Simulation summary

BEEF-vdW gives CuCdAlS$_3$ [Cm] (remark: doubtful: it includes the strain energy of another functional's geometry) an E$_f$ of -0.79 eV/atom.

WC gives aluminum tantalate [P2/c] (remark: doubtful: it includes the strain energy of another functional's geometry) an E$_f$ of -2.97 eV/atom.

DFT (r2SCAN) predicts that ScTiP [P4/nmm] has an E$_f$ of -1.26 eV/atom.

DFT (PBEsol) gives ZrFe$_4$Ge$_2$ [P4$_2$/mnm] an E$_f$ of -0.38 eV/atom.

DFT-LDA predicts that Ag$_4$Al [I4/m] (remark: doubtful: it includes the strain energy of another functional's geometry) has an E$_f$ of -0.08 eV/atom.

DFT (PBEsol) predicts that MnNi$_2$Ga$_3$ [P4/mmm] has an E$_f$ of -0.32 eV/atom.

As measured, Ag3Sn (ε, Pmmn) has a formation enthalpy of -16.7 kJ/mol, or -0.0433 eV/atom (298 K, nominal composition Ag0.744Sn0.256, tin solution calorimetry). DFT (PBEsol) gives Ag$_3$Sn [P6$_3$/mmc] an E$_f$ of -0.05 eV/atom.

DFT (r2SCAN) gives Sr$_3$V$_2$O$_5$H$_2$ [Immm] (remark: not the ground state) an E$_f$ of -2.39 eV/atom.

WC predicts that ordered Sc$_{0.25}$In$_{0.25}$Ga$_{0.25}$Al$_{0.25}$N [Pm] (remark: doubtful: it includes the strain energy of another functional's geometry) has an E$_f$ of -0.89 eV/atom.

hybrid DFT (HSE06) predicts that BaIr$_2$In$_5$ [Immm] (remark: doubtful: it includes the strain energy of another functional's geometry) has an E$_f$ of -0.41 eV/atom.

Experimentally, CaH4O2Cl2 (Pbcn) has a formation enthalpy of -1403 kJ/mol. WC gives CaH$_4$O$_2$Cl$_2$ [C2/m] an E$_f$ of -1.55 eV/atom.

DFT-LDA gives B$_4$P$_3$N [Imm2] an E$_f$ of -0.18 eV/atom.

DFT (r2SCAN) predicts that MgBeZn2O4 [I-42m] has an E$_f$ of -2.27 eV/atom.

DFT (r2SCAN) gives MgHf$_3$Pt$_2$ [Pmc2$_1$] an E$_f$ of -0.85 eV/atom.

PET-OMat-S (machine-learned potential) gives Sc3Hf4Zr4 [Immm] an E$_f$ of 0.05 eV/atom.

DFT (r2SCAN) gives ordered ZrRh$_6$Al$_{0.5}$Ga$_{0.5}$ [I4/mmm] an E$_f$ of -0.57 eV/atom.

DFT (r2SCAN) predicts that NaCu$_4$Se$_4$ [P$\bar{3}$m1] has an E$_f$ of -0.40 eV/atom.

r²SCAN+D3(BJ) predicts that HfSn$_2$S$_2$Se$_4$ [C2/m] has an E$_f$ of -0.82 eV/atom.

MACE-MPA-0 (machine-learned potential) gives NbMoAs$_4$ [P2/m] an E$_f$ of -0.41 eV/atom.

DFT (r2SCAN) gives V$_5$Mo$_7$ [C2/m] an E$_f$ of -0.12 eV/atom.

As measured, GeS2 (phase not stated) has a formation enthalpy of -125.4 kJ/mol, or -0.4332 eV/atom (298 K). DFT (PBEsol) gives germanium disulfide [Fdd2] an E$_f$ of -0.35 eV/atom.

MACE-MPA-0 (machine-learned potential) predicts that Ba$_2$HfO$_4$ [I4/mmm] has an E$_f$ of -3.30 eV/atom.

SCAN+rVV10 predicts that Sc$_2$Pd$_2$Sn [P4/mbm] (remark: doubtful: it includes the strain energy of another functional's geometry) has an E$_f$ of -1.01 eV/atom.

As measured, CsBr3 (Pnma) has a formation enthalpy of -432.6 kJ/mol, or -1.121 eV/atom (298.15 K, National Bureau of Standards evaluation of measurements). PET-OMat-S+D3(BJ) (machine-learned potential) gives cesium tribromide [Pnma] an E$_f$ of -1.31 eV/atom.

DFT (PBEsol) predicts that MgCd3Se4 [P-43m] has an E$_f$ of -0.72 eV/atom.

DFT (PBEsol) predicts that ordered FePd$_2$Se$_{1.5}$S$_{0.5}$ [Cm] has an E$_f$ of -0.35 eV/atom.

GAM predicts that Y$_5$Bi$_4$Te [I4/m] (remark: doubtful: it includes the strain energy of another functional's geometry) has an E$_f$ of -0.43 eV/atom.

PET-OMat-S (machine-learned potential) gives BaPtAuBiSb [P2$_1$/m] an E$_f$ of -0.67 eV/atom.

DFT (r2SCAN) gives WSiC$_2$ [R3m] an E$_f$ of 0.16 eV/atom.

hybrid DFT (HSE06) predicts that ordered LaAl$_{0.25}$Ga$_{0.75}$O$_3$ [P$\bar{1}$] has an E$_f$ of -2.96 eV/atom.

DFT (r2SCAN) gives Cs$_3$Rb$_2$CuSb$_2$ [R$\bar{3}$m] an E$_f$ of -0.50 eV/atom.

hybrid DFT (HSE06) predicts that Sc2TaC2 [C2/c] has an E$_f$ of -0.75 eV/atom.